Compound, Symmetry, Case, measured, Method, Volume per atom [Å³ per atom]
Al2PSb, Pmc21, -, -, PET-OMat-S (machine-learned potential), 25.1
LiZrRhPb, F-43m, -, -, BLYP, 18.6
Ru2Si, P-62m, -, -, BEEF-vdW, 13.7
LaNi2P2, I4/mmm, under an applied pressure of 5 GPa, LaNi2P2 (I4/mmm) at ambient pressure: volume = 15.47 Å³/atom (diffraction), SCAN, 14.7